Simulation summary

| compound | space group | case | theory | remark | result | experiment |
|---|---|---|---|---|---|---|
| NbTiGe | P-62m | - | HISS | - | calculated band gap 0.00 eV | - |
| GaInN2 | I-42d, No. 122 | -1% equibiaxial strain in (001) | DFT-r2SCAN | - | energy relative to the unstrained cell 1.700 meV/atom; mean in-plane stress, positive in tension -1.962 GPa | - |
| AgLiSe | P63/mmc, No. 194 | - | DFT-PBEsol | - | volume 18.5 Å³ per atom | - |
| ZrW2Mo2C5 | P3m1 | - | DFT-PBEsol | - | calculated band gap 0.00 eV | - |
| La2SeSCl2 | Pmn21 | - | HISS+SOC | - | volume 24.4 Å³ per atom | - |
| NaAlPoTe | Ima2 | - | DFT-PBEsol | doubtful | hole mass (harmonic mean over directions) 0.587 m_e | - |
| AlYO2S | P4mm, No. 99 | - | PBEsol on HSE06 bands + spin-orbit coupling | - | electron mobility at 300 K (mean over directions) 108.5 cm²/(V s); electron mobility at 300 K (in the basal plane) 85.57 cm²/(V s); electron mobility at 300 K (along c) 154.4 cm²/(V s) | - |
| γ-TiAl | P4/mmm | -3% uniaxial strain along [001], other dimensions held | DFT-HSE06 | - | density of states within about 0.2 eV of the Fermi level 0.559 states/eV per atom; mean Fermi velocity 5.447 10⁵ m/s; energy relative to the unstrained cell 9.461 meV/atom; uniaxial stress, positive in tension -5.848 GPa | - |
| Pb5S2Se2Te | R3m, No. 160 | -1% strain applied along the [0001] axis | DFT-r2SCAN | without LO-TO splitting | highest zone-center phonon 221 cm⁻¹ | - |
| LaHBrI | R3m, No. 160 | same cell size and shape as LaFBrI | rVV10 | - | calculated smallest direct gap 3.074 eV | - |
| NaSbS3 | Cmc21, No. 36 | - | HSE06+D3(BJ) | doubtful | calculated smallest direct gap 0.558 eV | - |
| FeV | Pm-3m, No. 221 | - | DFT (LDA) | - | volume 11.1 Å³ per atom | volume = 12.32 Å³/atom (diffraction) |
| Hf2Zr2CN3 | Cmmm | - | MACE-MPA-0 (machine-learned potential) | - | shear modulus (Hill average) 156.6 GPa; Young's modulus (Hill average) 392.3 GPa; Poisson's ratio (Hill average) 0.253; longitudinal speed of sound in a polycrystal 6.812 km/s; transverse speed of sound in a polycrystal 3.918 km/s; elastic Debye temperature 564.6 K | - |
| Al2In3As4Sb | R3m, No. 160 | - | DFT-HSE06 | - | bulk modulus 59 GPa | - |
| Be2Zn3S4Se | I-4m2 | +2.4% shear strain between [100] and [001] | DFT-HSE06 | - | calculated smallest direct gap 3.883 eV | - |
| BeMg3TeS3 | R3m | - | HSE12 | - | elastic Debye temperature 348.6 K | - |
| SnGe3S3Te | Pm, No. 6 | - | r²SCAN+rVV10 | - | hole mass (harmonic mean over directions) 0.745 m_e; highest zone-centre vibration of the computed cell 317.9 cm⁻¹ | - |
| Pd3NbMg2 | P4/mmm, No. 123 | - | r²SCAN-L | - | calculated band gap 0.00 eV | - |
| TaOI3 | C2/m, No. 12 | - | HSE06+D3(BJ) | - | formation energy -1.44 eV per atom | - |
| Al6AsSb5 | P3m1, No. 156 | same cell size and shape as Ga6AsSb5 | DFT-PBEsol | - | mean distance to the nearest neighbour 2.595 Å; mean distance from the Al site to its 4 nearest neighbours 2.617 Å | - |
| SnPtYLi | F-43m, No. 216 | - | DFT-HSE06 | - | calculated smallest direct gap 1.636 eV | - |
| ZrYC2 | P4/mmm, No. 123 | - | r²SCAN+D3(BJ) | - | resistivity times mean free path, ρλ (in the basal plane) 9.739 10⁻¹⁶ Ω m²; resistivity times mean free path, ρλ (along c) 9.887 10⁻¹⁶ Ω m² | - |
| GeSi7 | P-4m2, No. 115 | +1.5% equibiaxial strain in (001) | PBEsol0 | - | calculated smallest direct gap 1.657 eV | - |
| NbW3Ru2C3 | P3m1 | - | DFT-PBEsol | - | formation energy 0.06 eV per atom | - |